Calculated properties

With PBEsol+U+V, we obtain for SrNi4O8 in R-3m, no. 166 (element: Ni) a mean Hubbard parameter U from linear-response calculations of 9.52 eV, a metal–ligand Hubbard ⟨V⟩ (LR) of 1.26 eV and a d-orbital contribution to the valence band maximum from PBEsol+U+V of 17 %.
With Boltzmann equation in the hybrid HSE06, we obtain for MgAs2O6 in P-31m a proportion of lattice thermal conductivity due to interband phonon tunnelling at 300 K (Boltzmann transport, HSE06) of 1.61 %, a ratio of κ_L along the most conductive direction to that along the least conductive at 300 K (Boltzmann transport, HSE06) of 2.80, a lattice contribution to the thermal conductivity at 300 K, minimized over direction (Boltzmann equation, HSE06 hybrid functional) of 8.73 W/(m K), a mean fractional phonon linewidth ⟨Γ/ω⟩ at T = 300 K from HSE06 of 0.9 % and a direction-averaged lattice thermal conductivity κ_lat at 300 K from the HSE06 phonon BTE of 19.24 W/(m K).
With HSE06, we obtain for ordered Ba0.5Sr0.5CeO3 in P21/m, no. 11 a calculated bandgap energy of 4.17 eV.
Calculations on HgSbP in P3m1 with r2SCAN yield a middle principal plasma frequency normalised by the highest of 0.84, an α_sol (flat surface) of 40 %, a luminous transmittance in daylight (10 nm film) of 13 %, a Q_LSP (−ε′/ε″) at 633 nm of 0.00, an optical reflectance for 633 nm light of 54 % and an absolute reflectance anisotropy between polarizations at 633 nm of 3 points.
Calculations on Ni4TiGeO8 in F-43m, no. 216 with r²SCAN+U with the gap of HSE06, with independent particles yield a film extinction coefficient at 365 nm of 0.00 and a film n at 365 nm of 2.23.
With r2SCAN, we obtain for brownmillerite Ca2MnGaO5 in Pnma, no. 62 (remark: the magnetic order is undecided) a total magnetic moment per atom of 0.44 μB per atom.
Calculations on Ba2TiO4 in P21/c with Meep, on r²SCAN+rVV10 with the gap of HSE06 yield a metalens zone efficiency at 532 nm of 23 %.
Calculations on BaCoTeO6 in P312 (start: r²SCAN) with spin-polarised G0W0 from r²SCAN yield an E(lowest empty d) − E_CBM (G0W0, r2SCAN starting point) of 0.00 eV.
With r²SCAN+rVV10, we obtain for Cd2P2O7 in P-1, no. 2 an average volume per atom of 11.9 Å³/atom. When Cd2P2O7 (P-1) is measured, the volume is 12.12 Å³/atom (292 K, diffraction).
With r2SCAN, we obtain for Fe2P-type Pd2Ge a room-temperature resistivity of 16.6 micro-ohm cm.
With r2SCAN, we obtain for the (110) surface of CsAgO in I4/mmm, no. 139 an ionization energy of 3.01 eV.
Calculations on Mg5Se4S in Cmc21 (wavelength: 355, thickness: 2000, diameter: 80, bias: 5, gap: HSE06, bands: semilocal) with HSE06, with r²SCAN's spin-orbit correction yield a calculated photodiode E_g of 3.64 eV.